SevenNet-l3i5 (machine-learned potential) gives AuGaSe$_2$ [#115] a cell volume per atom of 25.9 Å³ per atom.

DFT-r2SCAN predicts that NbAu2 [P6/mmm] has a cell volume per atom of 17.2 Å³ per atom. When it is measured, the volume is 16.69 Å³/atom (diffraction).